DFT results

crystal & symmetry & system & method & remark & result & measured \\
\hline
CCrNRu & #187 & - & LAK & doubtful: it includes the strain energy of another functional's geometry & heat of formation 0.4 eV atom⁻¹ & - \\
ordered Hf0.5Zr0.5O2 & #7 & under an applied pressure of 4 GPa & GGA-PBE & - & volume 12 A^3/atom & - \\
LuPt2Si2 & #139 & - & GGA-PBEsol & - & volume 16 A^3/atom & volume = 16.67 Å³/atom (diffraction) \\
cobalt monoxide (CoO) & #119 & [110]–[001] shear strain: +3.6% & GGA-PBE & - & maximum spin magnetic moment on a single atom 2.138 μB; energy relative to the unstrained structure 2.176 meV/atom; shear stress 1.723 GPa & unstrained CoO (Fm-3m): ordered moment = 3.864 μB (for Co, 100 K, neutron powder diffraction) \\
A15 vanadium-gallium & #223 & under an applied pressure of 4 GPa & GGA-PBEsol & - & a-axis lattice constant 4.690 angstrom; D_calc 7.164 g cm⁻³; average nearest-neighbour interatomic distance 2.414 angstrom; distance from gallium to the closest atom in its first coordination shell 2.622 angstrom; largest Ga–ligand distance in the first coordination shell 2.622 angstrom; change in cell volume -2.042 % & V3Ga (A15, Pm-3n) at ambient pressure: a = 4.816 Å; V3Ga (A15 (Cr3Si type), Pm-3n) at ambient pressure: density = 6.6 g/cm³ \\
ordered Ga0.5Al0.5As & #115 & -4.5% biaxial strain parallel to (001) & GFN1-xTB (tight binding) & - & volume 22 A^3/atom & - \\
Co5Ge3Pd3Si & #156 & - & GGA-PBEsol & - & calculated bandgap 0.0 eV & - \\
ordered Ga0.25Al0.75N & #8 & - & GGA-PBEsol & - & harmonic average of the effective mass of holes over crystal directions 0.684 m_e & - \\
CsPt2Se3 & #166 & under an applied pressure of 4 GPa & GGA-PBE & - & calculated lowest direct bandgap 0.877 eV & - \\
NbSSe3Sn & - & two-dimensional structure, in the VSnSSe3 lattice & revPBE & - & N(E) within ~0.2 eV of EF 0.451 states/eV per atom & - \\
β-quartz germanium oxide & #180 & under an applied pressure of 9 GPa & GGA-PBE & - & volume 15 A^3/atom & GeO2 (P42/mnm) at ambient pressure: volume = 9.21 Å³/atom (diffraction) \\
ordered Sc0.875In0.125N & #12 & -1% biaxial strain parallel to (010) & GGA-PBE & - & largest In–ligand distance in the first coordination shell 2.322 angstrom; out-of-plane strain normal to (010) 0.506 % & - \\